First-principles data

Compound, Space group, System, experimental value, Functional, Remark, Result
TaSi2CGe2, P3m1, -, -, PBEsol, -, formation energy from the elements 0.25 eV/atom
mercury lead selenide HgPbSe2, P3m1, -, -, PBE+D3(BJ), -, reciprocal of the direction-averaged inverse hole effective mass 0.519 m_e
magnesium cadmium zinc oxide Mg2CdZnO4, P4/mmm, (001) in-plane biaxial strain of -1.5%, -, PBEsol, -, energy difference ΔE with respect to the unstrained lattice 4.615 meV per atom; half-trace of the in-plane stress tensor (compression negative) -4.445 GPa
C54 TiSi2, Fddd, -1% biaxial strain in the (001) plane, -, LDA, -, maximum distance from Ti to its first-shell neighbors 2.708 angstrom; perpendicular strain ε_⊥ along the (001) normal 0.286 %
PbZrSe3, P4mm, -, -, MACE-MPA-0 (machine-learned potential), without LO-TO splitting, highest Γ-point phonon frequency 292 1/cm
YKSi2O6, P4/mmm, at a pressure of 4 GPa, -, PBEsol, -, computed smallest direct gap 4.593 eV
intermetallic CoCuAl2, Cmme, (001) in-plane biaxial strain of +1.5%, -, PBE, doubtful, perpendicular strain ε_⊥ along the (001) normal -0.732 %
BaHI, P4/nmm, -, "a = 4.83 Å (tP6), density = 4.8 g/cm³ (PbClF type, 298 K)", LDA, -, a 4.625 angstrom; cell length c 7.395 angstrom; density ρ 5.569 g cm⁻³; mean nearest-neighbour distance 2.901 angstrom; min. H–1NN distance 2.645 angstrom; maximum distance from H to its first-shell neighbors 2.645 angstrom
CuAu-ordered Ga2PAs, -, -, -, PET-OMAD-S (machine-learned potential), -, mean atomic volume 21.4 Å³/atom
TiSeTe, P3m1, -, -, LDA, -, DOS within ~0.2 eV of E_F 0.432 states/eV per atom; mean Fermi velocity ⟨v_F⟩ 3.815 10⁵ m/s
strontium titanium niobium oxide Sr2TiNbO6, P4/mmm, -, -, PBE, doubtful: it includes the strain energy of another functional's geometry, formation energy from the elements -3.00 eV/atom
Sn2GeO2, I-4m2, -, -, PBE+D3(BJ), -, density ρ 5.778 g cm⁻³; mean nearest-neighbour distance 2.187 angstrom; a 3.718 angstrom; cell length c 14.22 angstrom; average nearest-neighbor distance at the 4-coordinate Ge site 2.710 angstrom
intermetallic RhIrAl2, P4/mmm, keeping the RhCoAl2 lattice, -, r²SCAN, -, DOS within ~0.2 eV of E_F 0.229 states/eV per atom; mean Fermi velocity ⟨v_F⟩ 4.766 10⁵ m/s
GeSi2O6, C2, +1.2% [001] uniaxial strain, -, GLLB-SC, -, computed VBM–CBM gap 8.09 eV
beta-cristobalite SiO2, I-42d, (001) in-plane biaxial strain of +1%, -, PBE, -, energy difference ΔE with respect to the unstrained lattice 0.138 meV per atom; half-trace of the in-plane stress tensor (compression negative) 0.419 GPa
EuInO2Cl, Cmcm, -, -, PBE+U, -, mean atomic volume 21.8 Å³/atom
Pb2TeS, P4/mmm, -, -, r²SCAN, -, compression modulus 48 GPa
LaBi3O8, Cm, +1.5% biaxial strain in the (100) plane, -, PBEsol, doubtful, reciprocal of the direction-averaged inverse hole effective mass 2.587 m_e
intermetallic InSn, P63/mmc, (11-20) in-plane biaxial strain of +1%, -, LDA, doubtful, mean Fermi velocity ⟨v_F⟩ 10.82 10⁵ m/s
InBiO2S, I4mm, keeping the BiInO2Se lattice, -, PBE, -, mean nearest-neighbour distance 2.432 angstrom; average nearest-neighbor distance at the 21-coordinate S site 3.571 angstrom
Li2TaNbO6, Amm2, +3% biaxial strain in the (100) plane, -, GW (G0W0 from PBEsol), -, computed smallest direct gap 5.827 eV
intermetallic Fe2CoPtNi4, Pmmm, +0.75% [100]/[010] shear strain, -, PBEsol, -, mean nearest-neighbour distance 2.463 angstrom; min. Pt–1NN distance 2.520 angstrom; maximum distance from Pt to its first-shell neighbors 2.583 angstrom
strontium cobalt tantalum oxide Sr4CoTaO8, Cmmm, -, -, PBE+U, -, mean atomic volume 13.8 Å³/atom
gallium phosphide GaP, -, -, volume = 20.24 Å³/atom (diffraction), PBE, -, mean atomic volume 20.8 Å³/atom
titanium niobium nitride TiNb2N3, I4/mmm, -, -, MACE-MPA-0 (machine-learned potential), -, mean atomic volume 10.5 Å³/atom
SrCaZr2O6, P4/mmm, -, -, LDA+U, -, electron effective mass m* 0.48 m_e
tungsten molybdenum sulfide WMoS4, P-6m2, -, -, PBEsol+D3(BJ), -, static dielectric constant κ 13.1
intermetallic Fe5Ni, Cmmm, +0.5% [100] uniaxial strain, -, PBEsol, -, DOS within ~0.2 eV of E_F 1.045 states/eV per atom; DOS spin polarization near E_F 14.02 %; maximum atom-resolved spin moment 2.341 μB; energy difference ΔE with respect to the unstrained lattice 0.130 meV per atom; uniaxial stress σ (positive in tension) 0.570 GPa
gallium nitride GaN, -, +1.2% [1-100] uniaxial strain, -, PBEsol, -, strain averaged over the two transverse directions -0.285 %
Nb4ZrC2N3, R-3m, -, -, r²SCAN, -, DOS within ~0.2 eV of E_F 0.401 states/eV per atom
indium gallium aluminum oxide InGaAl2O6, R3, -, -, SevenNet-l3i5 (machine-learned potential), -, compression modulus 194 GPa
ScLuSi2O7, C2, +1.8% [010]/[001] shear strain, -, r²SCAN, -, reciprocal of the direction-averaged inverse hole effective mass 3.066 m_e; energy difference ΔE with respect to the unstrained lattice 0.957 meV per atom; shear stress τ 1.423 GPa